DFT results

Crystal, Symmetry, System, Functional, Result, experiment
B2 AlRu, Pm-3m, -, GGA-PBE, density of states within about 0.2 eV of the Fermi energy 0.806 states/eV per atom; average Fermi velocity 5.498 10⁵ m/s; isotropic shear modulus μ (Hill approximation) 107.8 GPa; E_VRH 275.0 GPa; C11 314.9 GPa; C12 147.8 GPa, "shear modulus 106 GPa (polycrystal, experimental column of Table 8), Young's modulus 267 GPa (B2)"
TaNbC2, R-3m, -, AM05, density of states within about 0.2 eV of the Fermi energy 0.334 states/eV per atom; average Fermi velocity 7.587 10⁵ m/s, -
orthorhombic Cr₃CN₂, Immm, -, SCAN, density of states within about 0.2 eV of the Fermi energy 0.550 states/eV per atom; spin polarisation in the vicinity of the Fermi level 62.88 %; largest atomic spin magnetic moment 2.458 Bohr magnetons, -
tetragonal V₂S₅, I4/mmm, P = 1.5 GPa, GGA-PBE, density of states within about 0.2 eV of the Fermi energy 0.648 states/eV per atom; ΔH relative to Cmmm 120.8 meV per atom, -
YAuO3, R32, -, GGA-PBEsol, density of states within about 0.2 eV of the Fermi energy 0.837 states/eV per atom, -
hexagonal PdNi, P-6m2, -1.5% isotropic strain within the (10-10) plane, SCAN, density of states within about 0.2 eV of the Fermi energy 1.102 states/eV per atom; average Fermi velocity 2.819 10⁵ m/s; spin polarisation in the vicinity of the Fermi level -76.23 %; largest atomic spin magnetic moment 0.982 Bohr magnetons, -
monoclinic MnFeGaAs, P2₁, +1.5% isotropic strain within the (010) plane, GGA-PBE, density of states within about 0.2 eV of the Fermi energy 0.629 states/eV per atom; spin polarisation in the vicinity of the Fermi level -57.90 %; largest atomic spin magnetic moment 1.931 Bohr magnetons, -
hexagonal MoTaS₄, P-6m2, in the unit cell of MoReS₄, rev-vdW-DF2, density of states within about 0.2 eV of the Fermi energy 0.391 states/eV per atom, -
awaruite (Ni₃Fe), -, -, PW91, density of states within about 0.2 eV of the Fermi energy 0.807 states/eV per atom; average Fermi velocity 2.991 10⁵ m/s; spin polarisation in the vicinity of the Fermi level -61.74 %; isotropic shear modulus μ (Hill approximation) 94.29 GPa; E_VRH 243.7 GPa; C11 275.0 GPa, C11 250.8 GPa (rectangular parallelepiped resonance)
ZrTa2, I4/mmm, +3% uniaxial strain along [001], rSCAN, density of states within about 0.2 eV of the Fermi energy 1.216 states/eV per atom, -
rhombohedral TaSi₄C₃Ge₂, R3m, -, GFN1-xTB (tight binding), density of states within about 0.2 eV of the Fermi energy 0.449 states/eV per atom, -
monoclinic HfGeN₂, C2/m, -, r²SCAN, density of states within about 0.2 eV of the Fermi energy 0.098 states/eV per atom, -